DFT results

- CoBiO₃ (#148): r2SCAN+U volume 14.8 Å³/atom
- ScYNa₂Te₄ (#164): r2SCAN+rVV10 volume 29.9 Å³/atom
- Hg₂Zr₂Hf₂C₃ (#166): r2SCAN meta-GGA volume 16.0 Å³/atom
- AlCoFe₄ (#123): r2SCAN meta-GGA volume 11.9 Å³/atom
- Mg21V2O24 (P2/m): r2SCAN+U volume 9.4 Å³/atom
- Sn₅Ru₈Ta₃ (#8): r2SCAN meta-GGA volume 16.6 Å³/atom
- Cu₃AgO₄ (#47): r2SCAN meta-GGA volume 11.8 Å³/atom
- Cu₆BaSi₂ (#63): r2SCAN meta-GGA volume 16.1 Å³/atom
- La₈Ba (#12): r2SCAN+rVV10 volume 38.7 Å³/atom
- Ba7Ti32TeO72 (Amm2): r2SCAN meta-GGA volume 12.5 Å³/atom
- TlTa₄Hf₁₆C₁₆Sb₈ (#164): r2SCAN+rVV10 volume 17.1 Å³/atom
- SnSrN₂ (#129): r2SCAN meta-GGA volume 16.6 Å³/atom
- LiNb2O4N (Cmcm): r2SCAN meta-GGA volume 12.5 Å³/atom
- ordered Mg₀.₅Hg₀.₅Te (#122): r2SCAN+rVV10 volume 34.0 Å³/atom
- Nb3Ru4Al8 (Fm-3m): r2SCAN meta-GGA volume 15.0 Å³/atom
- TaS₂ (#188): optB88-vdW volume 20.4 Å³/atom [experiment: TaS2 (Fmm2): volume = 35.06 Å³/atom (diffraction)]
- TaHf₂N₃ (#164): r2SCAN meta-GGA volume 11.2 Å³/atom
- rock-salt ZnO (Fm-3m): r2SCANh volume 9.6 Å³/atom [experiment: ZnO (P63mc): volume = 11.90 Å³/atom (298 K, diffraction)]
- ThCa₂B₆C₆ (#55): DFT (PBEsol) volume 10.6 Å³/atom
- Zr5Se4 (I4/m): r2SCAN meta-GGA volume 22.2 Å³/atom
- AlMgAgS₃ (#20): HSE06 hybrid DFT volume 22.0 Å³/atom
- Cs5Y9CuAs3Se12 (P321): r2SCAN+rVV10 volume 30.2 Å³/atom
- monoclinic ZrO2 (P21/c): r2SCAN meta-GGA volume 11.8 Å³/atom [experiment: volume = 11.70 Å³/atom (diffraction)]
- tetragonal SnBaF₄: r2SCAN+rVV10 volume 16.8 Å³/atom
- IrSbTe (#198): r2SCAN+rVV10 volume 22.1 Å³/atom
- Y2Te3 (Fddd): r2SCAN meta-GGA volume 35.4 Å³/atom
- AlScNiO₄ (#91): r2SCAN+U volume 10.4 Å³/atom
- Al₃CuLa₄O₁₂ (#15): r2SCAN meta-GGA volume 11.1 Å³/atom
- Mg3HgB6O13 (Cmc21): r2SCAN meta-GGA volume 9.4 Å³/atom
- Pa₃CsO₂N₄ (#164): r2SCAN+rVV10 volume 16.0 Å³/atom
- Nb3S4 (P63/m): r2SCAN+rVV10 volume 19.3 Å³/atom
- Na2Ba5In8Se5 (I4/mmm): r2SCAN meta-GGA volume 32.2 Å³/atom